Calculated properties

| crystal | symmetry | system | expt. | method | atomic volume [Å³/atom] |
|---|---|---|---|---|---|
| Mg14ZnIn | Amm2 | - | - | PET-OMat-S (machine-learned potential) | 22.2 |
| Al2SeS | P-6m2 | at 2 GPa | - | DFT-LDA | 21.1 |
| HfWO4 | P4/mmm | uniaxial strain ε = +1.5% along [001] | - | GGA-PBEsol | 10.3 |
| RbCoNb2O7 | P2/c | - | - | PBE+U | 14.6 |
| Pd6GeSi2 | P-6 | 3 GPa | - | PW91 | 14.6 |
| trigonal Te | P3121 | +0.75% uniaxial strain along [11-20] | unstrained Te (P3121): volume 33.94 Å³/atom (diffraction) | r²SCAN+D3(BJ) | 34.3 |
| hexagonal ZnSe | - | under biaxial strain of -3% in the (0001) plane | unstrained ZnSe (P63mc): volume 22.39 Å³/atom (diffraction) | GGA-PBE | 22.6 |
| ordered Ge0.25Si0.75O2 | P2/m | under biaxial strain of -1% in the (010) plane | - | GGA-PBEsol | 8.1 |
| HfTa2Nb2N5 | I4/mmm | - | - | r2SCAN meta-GGA | 10.9 |
| Hg3Bi2S2Cl8 | C2/m | under biaxial strain of -2% in the (001) plane | unstrained Hg3Bi2S2Cl8 (C2/m): volume 26.40 Å³/atom (293 K, diffraction) | PBE+D3(BJ) | 26.3 |
| Ta5NbSb2 | P-4m2 | -1% biaxial strain in the (001) plane | - | GGA-PBE | 18.3 |
| Bi2MnAlO6 | Amm2 | - | - | GGA-PBEsol | 11.7 |
| Ti2PdZn | P4/mmm | under biaxial strain of -1% in the (001) plane | - | vdW-DF | 16.3 |
| Cu2GaAlS4 | I-4 | - | - | PBEsol+D3 | 18.1 |
| Cu2O | Pn-3m | at 4 GPa | Cu2O (Pn-3m) at ambient pressure: volume 12.97 Å³/atom (diffraction) | rigid-ion Morse (force field) | 12.6 |
| CuPt-ordered InP0.5As0.5 | - | under biaxial strain of +3% in the (10-10) plane | - | r2SCAN meta-GGA | 28.1 |